Calculations on La₂NiSiTe₆ [P4/mmm] (at 5 gigapascals) with DFT-PBEsol yield a V/N of 25.7 Å³/atom.
With AM05, we obtain for InAl₅Sb₆ [P31m] a V/N of 30.5 Å³/atom.
Calculations on Ti₂IrPdSi₄ [Pm] (-0.75% axial strain in the [010] direction) with PET-OMat-S (machine-learned potential) yield a V/N of 14.7 Å³/atom.
Calculations on V₄MnB₂Ge [I4/mcm] with DFT-PBE yield a V/N of 11.2 Å³/atom.
Calculations on FeCoPtNi [Pmmm] (+1.6% axial strain in the [001] direction) with EAM (force field) yield a V/N of 11.7 Å³/atom.
Calculations on wurtzite magnesium telluride with MACE-MPA-0 (machine-learned potential) yield a V/N of 34.5 Å³/atom. In the lab, it shows a volume of 33.00 Å³/atom (diffraction).
With DFT (r2SCAN), we obtain for yttrium(III) oxide (Y₂O₃) [P4₂/mcm] a V/N of 16.0 Å³/atom. In the lab, Y2O3 (Ia-3) shows a volume of 14.89 Å³/atom (diffraction).
Calculations on lithium antimonate (LiSbO₃) [R3̄] with MACE-MPA-0 (machine-learned potential) yield a V/N of 11.8 Å³/atom. Experimentally, LiSbO3 (Pnna) has a volume of 10.78 Å³/atom (diffraction).
With AM05, we obtain for ordered GaP₀.₈As₀.₂ [Cm] a V/N of 21.0 Å³/atom.
Calculations on HgZnSSe [Pmm2] with SevenNet-0 (machine-learned potential) yield a V/N of 25.3 Å³/atom.
With DFT-PBE, we obtain for ordered Si₂.₅Ge₁.₅C [I4̄m2] (biaxial ε∥ = +2%, (001) plane) a V/N of 17.0 Å³/atom.
Calculations on ZrMoCN [P3m1] (+3% axial strain in the [0001] direction) with PET-MAD-S 1.6 (machine-learned potential) yield a V/N of 11.8 Å³/atom.